Bi8MnAl7B16O48 (C2)
functional: HSE06
computed E_gap: 3.82 eV

NbZn35O36 (Cm)
functional: HSE06
computed E_gap: 0.00 eV

pyrochlore-type lanthanum zirconate
functional: HSE06
computed E_gap: 5.59 eV

Tl3TaSe2S2 (Fmm2)
functional: HSE06
computed E_gap: 2.56 eV

NaAlAsO4F (C2/c)
functional: TASK
computed E_gap: 5.98 eV

Ga2BeS4 (I-42m)
functional: DD-r2SCANH with spin-orbit coupling
computed E_gap: 3.93 eV

Mg3Hg2S5 (I-4m2)
functional: HSE06
computed E_gap: 1.97 eV

Zn2NCl (Pna21)
functional: HSE06
computed E_gap: 3.61 eV
expt.: band gap 3.21 eV

Ag2BaO2 (I41/amd)
functional: DD-r2SCANH with spin-orbit coupling
computed E_gap: 3.47 eV

LiInI4O12 (P-1)
functional: HSE06
computed E_gap: 4.71 eV
expt.: band gap 4.27 eV (optical diffuse reflectance)

ordered CaHg0.5Zn0.5S2 (I-42m)
functional: HSE06
computed E_gap: 2.53 eV

Bi2Gd3O8 (Cm)
functional: HSE06
computed E_gap: 0.69 eV